DFT results

* rutile-type ruthenium dioxide: AM05 near-Fermi-level density of states (DOS, window half-width ≈ 0.2 eV) 0.588 states/eV per atom
* VH4O2BrCl in Cm: PBEsol+SOC (remark: not the ground state; doubtful) me* 1.22 m_0
* CsGdO2 in P63/mmc: r2SCAN+SOC net magnetization 1.74 μB/atom
* LaIr2B2C in I4/mmm: WC cell volume per atom 13.0 Å³/atom
* V3Zn6Al2Ga in C2/m: WC near-Fermi-level density of states (DOS, window half-width ≈ 0.4 eV) 0.415 states/eV per atom
* LiNbOsPb in F-43m: MACE-MPA-0+D3(BJ) (machine-learned potential) enthalpy of formation 0.02 eV atom⁻¹
* CuBiOTe in P4/nmm, +0.75% uniaxial strain along [100]: r2SCAN meta-GGA c lattice constant 9.615 Å, density 8.814 g/cm³, average distance from each atom to its closest neighbor 2.496 Å, smallest first-neighbour distance of oxygen 2.348 Å, maximum distance from O to its first-shell neighbors 2.359 Å, average transverse strain -0.234 %; vs experimental value: unstrained CuBiOTe (P4/nmm): a = 4.041, c = 9.524 Å
* LiTiPdIn in F-43m: DFT (PBEsol) mh* (harmonic average over directions) 1.029 m_0, G_Hill 58.51 GPa, polycrystalline Young's modulus (Hill) 150.5 GPa, second-order elastic constant C11 159.0 GPa, second-order elastic constant C12 96.62 GPa